[HSEsol] alpha-cadmium sulphate (Pmn2₁, no. 31): calculated least direct gap = 5.63 eV
[PBE0] magnesium bromide (P3̄m1, no. 164): calculated least direct gap = 6.48 eV [experiment: band gap = 8.2 eV]
[r2SCAN with independent particles and HSE06's gap, where absorption reaches 1 per μm] Cs₂Ba₃(P₂O₇)₂ (P2₁2₁2₁, no. 19), at the r2SCAN geometry: calculated optical gap = 7.49 eV
[r2SCAN+rVV10] half-Heusler TiCoSn: cohesive energy = 4.76 eV per atom
[rev-vdW-DF2] NdScO3 (Pnma): isotropic shear modulus = 85.0 GPa, isotropic Young's modulus = 218 GPa, isotropic Poisson's ratio = 0.283, elastic constant C11 = 277 GPa, elastic constant C12 = 111 GPa, elastic constant C13 = 127 GPa
[DFT-LDA] siderite (FeCO3) (R-3c): formation energy = -1.36 eV per atom [experiment: formation enthalpy = -1.5351 eV/atom (siderite, 298 K)]
[revPBE] intermetallic WAl₄ (Cm, no. 8): formation energy = -0.14 eV per atom
[vdW-DF-cx] NaYbP2S6 (P-1): lattice constant a = 6.825 Å, lattice constant b = 7.068 Å, lattice constant c = 9.018 Å, cell angle α = 87.85 degrees, cell angle β = 87.54 degrees, cell angle γ = 89.24 degrees
[MS2] NaCrSi₂O₆ pyroxene: calculated least direct gap = 3.36 eV
[r2SCANh] Cs2In2(Te4O10)(TeO3)2 (P-1): formation energy = -1.38 eV per atom
[DFT (PBE)] chromium difluoride (P2₁/c, no. 14): formation energy = -2.21 eV per atom [experiment: formation enthalpy = -778.2 kJ/mol (298.15 K)]
[DFT-LDA] intermetallic GdPd₃ (Pm3̄m, no. 221) (remark: in its own antiferromagnetic order): net magnetic moment = 0.00 μB per atom [experiment: saturation moment per atom = 1.75 μB (cubic AuCu3 type, 1.8 K, isothermal magnetisation)]